Calculated properties

Q: What does HISS give for AlIn3Sb4 (R3m, rhombohedral)?
A: The average volume per atom is 33 A^3/atom.

Q: What does r²SCAN give for CoNiP (P4/nmm, tetragonal)?
A: The average volume per atom is 11 A^3/atom.

Task: estimate the GGA-PBEsol result for Cd3SbBrCl2 (Pm).
Answer: average volume per atom 33 A^3/atom

Q: What does AM05 give for CY2 electride (R-3m, rhombohedral)?
A: The average volume per atom is 22 A^3/atom.
When it is measured, the volume is 22.71 Å³/atom (diffraction).

Q: What does SCAN+rVV10 give for Ca2MgSe3 (P-3m1, trigonal)?
A: The average volume per atom is 24 A^3/atom.

Q: What does r²SCAN give for Cd2PbRb2Se4 (C2/m, monoclinic)?
A: The average volume per atom is 32 A^3/atom.

Task: estimate the HSE result for CdSnPAs (I212121).
Answer: average volume per atom 27 A^3/atom

Q: What does r²SCAN+rVV10 give for B2CaHfO6 (R-3c, rhombohedral)?
A: The average volume per atom is 11 A^3/atom.